Calculated properties

Task: estimate the r2SCAN result for Be₃Zn₂Te₅ (space group P2₁).
Answer: bulk modulus K 55 GPa

Task: estimate the r²SCAN+rVV10 result for GaGe2Bi (space group I-42d).
Answer: bulk modulus K 55 GPa

Q: What does r²SCAN+rVV10 give for Co₂MoZrSi₂ (space group Pmn2₁)?
A: The bulk modulus K is 225 GPa.

Q: What does r2SCAN give for Ra3GaN3 (space group Pnma)?
A: The bulk modulus K is 31 GPa.

Task: estimate the r²SCAN+rVV10 result for MgNiAl₆V₆O₃₂As₂ (space group R3).
Answer: bulk modulus K 66 GPa

Task: estimate the r2SCAN result for CoAl (space group P213).
Answer: bulk modulus K 145 GPa
Experimentally, CoAl (Pm-3m) has a bulk modulus of 162 GPa.

Task: estimate the r2SCAN result for Y5NbWO12 (space group C2).
Answer: bulk modulus K 168 GPa

Q: What does r²SCAN+rVV10 give for Ga₂CaSb₂ (space group R-3m)?
A: The bulk modulus K is 50 GPa.

Task: estimate the r2SCAN result for CaAuAs (space group P63/mmc).
Answer: bulk modulus K 69 GPa

Task: estimate the r2SCAN result for Ho3PON4 (space group I4/mcm).
Answer: bulk modulus K 196 GPa

Task: estimate the r2SCAN result for In₈Ag₂As₇Te₃ (space group C2).
Answer: bulk modulus K 52 GPa

Q: What does r2SCAN give for Lu15AgBi16O48 (space group P1)?
A: The bulk modulus K is 57 GPa.

Q: What does LDA give for Be₅Pt₂Rh₄ (space group I4mm)?
A: The bulk modulus K is 254 GPa.

Task: estimate the r2SCAN result for HfSi₂P₄ (space group R3m).
Answer: bulk modulus K 37 GPa

Task: estimate the r²SCAN+rVV10 result for AgAlSiSe4 (space group I-4).
Answer: bulk modulus K 39 GPa

Q: What does r²SCAN+rVV10 give for Al₂In₃LiAs₄Te₂ (space group P-4m2)?
A: The bulk modulus K is 49 GPa.

Task: estimate the r²SCAN+rVV10 result for NaSiSe₂ (space group P-1).
Answer: bulk modulus K 19 GPa

Q: What does r2SCAN give for ordered LiBaMgAlGe₀.₅Si₀.₅N₄ (space group C2)?
A: The bulk modulus K is 115 GPa.

Task: estimate the r2SCAN result for BiLi₂SbO₆ (space group Pnn2).
Answer: bulk modulus K 100 GPa

Q: What does PBEsol give for Nb₂MnO₃ (space group P4/mmm)?
A: The bulk modulus K is 240 GPa.

Task: estimate the r2SCAN result for ordered Mg₀.₅Zn₀.₅Pt (space group I4/mmm).
Answer: bulk modulus K 165 GPa

Task: estimate the r²SCAN+U result for Rh₃NiSbO₈ (space group R-3m).
Answer: bulk modulus K 108 GPa

Q: What does r2SCAN give for CrTlTeO₆ (space group P-31c)?
A: The bulk modulus K is 150 GPa.

Q: What does r2SCAN give for MgCu₂GeTe₄ (space group I-4)?
A: The bulk modulus K is 49 GPa.